DFT results

tetragonal perovskite PbTiO3, +2.4% biaxial strain in the (100) plane; revPBE; calculated minimum vertical band gap 2.768 eV
rocksalt BaS (Fm-3m, no. 225), at 2 GPa; r²SCAN; melting point 2648 K; vs measured: BaS (Fm-3m) at ambient pressure: melting point 2500 K (CRC Handbook value)
TiVO4 (I41md, no. 109), +2.25% biaxial strain in the (001) plane; PBEsol; lattice parameter a 6.589 angstrom; unit cell dimension c 5.712 angstrom; ρ_calc 4.362 g/cm3; mean NN distance 1.860 angstrom; shortest O–X distance (X in the first shell) 1.847 angstrom; longest center-to-vertex distance in the O coordination polyhedron 2.047 angstrom
Li3CaGaTe4 (P-43m); PET-OMAD-S (machine-learned potential); average volume per atom 29.2 Å³ per atom
moschelite (HgI); LDA; calculated minimum vertical band gap 1.792 eV
MnP-type FeAs, at 10 GPa; r²SCAN; magnetic moment 0.00 μB/atom
LaVSn2O7 (Cmme); r²SCAN; magnetic moment 0.00 μB/atom
Ti2TaMo3 (Cmmm, no. 65); PET-OMAD-S (machine-learned potential); average volume per atom 15.7 Å³ per atom